According to r²SCAN, FeIrTaZn (No. 216) has a volume per atom of 13.8 Å3/atom. At the LDA level, HgTe (P42/mnm) (+1% biaxial strain in the (001) plane) shows a volume per atom of 35.9 Å3/atom. Experiment gives unstrained HgTe (F-43m) a volume of 33.70 Å³/atom (diffraction). According to rev-vdW-DF2, HfO2 (P42/nmc) (+2.4% biaxial strain in the (100) plane) has a volume per atom of 11.3 Å3/atom. As measured, unstrained HfO2 (P21/c) has a volume of 11.53 Å³/atom (diffraction). At the HISS level, Li2BeSiTe4 (I-4) (at 6 GPa) shows a volume per atom of 23.8 Å3/atom. According to SevenNet-l3i5 (machine-learned potential), Mg4Se5Zn (No. 160) (+3% strain applied along the [1-100] axis) has a volume per atom of 26.6 Å3/atom. At the r²SCAN-L level, Cd4Mg2STe5 (No. 156) shows a volume per atom of 32.8 Å3/atom. According to r²SCAN, CrMoTi2 (No. 225) (remark: not the ground state) has a volume per atom of 15.7 Å3/atom. According to MACE-MPA-0 (machine-learned potential), BaCuGaZn2 (No. 44) has a volume per atom of 21.9 Å3/atom. At the GFN1-xTB (tight binding) level, GeSi9Sn2 (No. 156) (+2.4% strain applied along the [0001] axis) shows a volume per atom of 23.8 Å3/atom. At the r²SCAN level, Li2BaHfO4 (I-42m) shows a volume per atom of 14.0 Å3/atom. According to vdW-DF3-opt2, AsCdP (No. 156) has a volume per atom of 20.8 Å3/atom. At the GGA-PBEsol level, Ba2CuIr (No. 160) (+0.75% (0001) biaxial strain) shows a volume per atom of 33.8 Å3/atom. According to MACE-MPA-0 (machine-learned potential), CrS (chromium(II) sulfide) (No. 194) (remark: not the ground state) has a volume per atom of 14.3 Å3/atom. In the lab, CrS (P63/mmc) shows a volume of 14.81 Å³/atom (diffraction). According to MACE-MPA-0 (machine-learned potential), Hf3ScAg4 (I4mm) has a volume per atom of 19.5 Å3/atom. At the SevenNet-l3i5+D3(BJ) (machine-learned potential) level, dehydroxylated pyrophyllite (Al2O11Si4) (+0.75% strain applied along the [010] axis) shows a volume per atom of 13.2 Å3/atom. As measured, unstrained Al2O11Si4 (P-1) has a volume of 13.02 Å³/atom (diffraction). According to AM05, CuMo3 (No. 223) has a volume per atom of 14.3 Å3/atom.